Simulation summary

formula; space group; system; theory; result; expt.
Cr2V3Se6; R3, No. 146; transition: Curie; r²SCAN fit to orders, mean field; TC^MFA (total-energy mapping) 703 K; -
Ca2FeO4; P31m, No. 157; -; r²SCAN+U; volume per atom 11.7 Å³ per atom; -
IrO2H; Pnnm; -; r²SCAN+rVV10; volume per atom 8.3 Å³ per atom; -
CuGe2O5(OH); Pmn21, No. 31; -; r²SCAN+rVV10; K0 205 GPa; -
MnFe2TiO6; R3, No. 146; -; r²SCAN+U; crystallographic density Dx 4.91 g/cc; -
YHf3N4; P63/mmc, No. 194; ion: Cu, by: interstitial, directions: 3; a learned potential (on structures that it relaxed and DFT didn't); energy barrier for interstitial copper migration in three dimensions from a machine-learned interatomic potential 1.56 eV; -
BiSnO2Br; P4/mmm, No. 123; -; r²SCAN+rVV10; "crystallographic density Dx 7.48 g/cc; formation energy ΔEcp relative to the most competing phases 98 meV atom⁻¹; atomisation energy per atom 3.93 eV atom⁻¹"; -
NaAuF2; P6222, No. 180; -; DFT-HSE06; magnetic moment per atom 0.00 μ_B/atom; -
MnTcO3; R3c; double counting: following, kelvin: 600; PBEsol+DMFT at 600 K; magnetic-ion share of the DOS at whichever edge of that gap has the smaller share 66 %; -
bismuth(III) iodide; P63/m, No. 176; -; DFT-PBE; volume per atom 58.2 Å³ per atom; BiI3 (R-3): volume = 42.23 Å³/atom (diffraction)
NiFeSe4; P21/c, No. 14; -; DFT-r2SCAN; volume per atom 17.1 Å³ per atom; -
Ba2AuO2Cl; R-3m, No. 166; -; DFT-r2SCAN; r2SCAN high-frequency relative permittivity 3.52; -
potassium tetrafluoroargentate(II); P21/c, No. 14; -; constrained RPA (on PBEsol's bands without spin); "U_cRPA (frontier d bands) 4.6 eV; U/W for the frontier d manifold in the constrained random-phase approximation 32.05; ion-to-ion electron-transfer cost over the orbitals' spread due to hopping 40.99"; -
La3Pt2; R-3; -; DFT-r2SCAN; magnetic moment per atom 0.00 μ_B/atom; -
CuHg3Te4; P-43m, No. 215; -; DFT-r2SCAN; "crystallographic density Dx 7.56 g/cc; formation energy ΔEcp relative to the most competing phases 21 meV atom⁻¹; atomisation energy per atom 1.94 eV atom⁻¹; total density of states (TDOS) at EF 0.40 per eV per atom"; -
AgZnVO4; Pc, No. 7; -; DFT-PBEsol; calculated energy gap 2.25 eV; -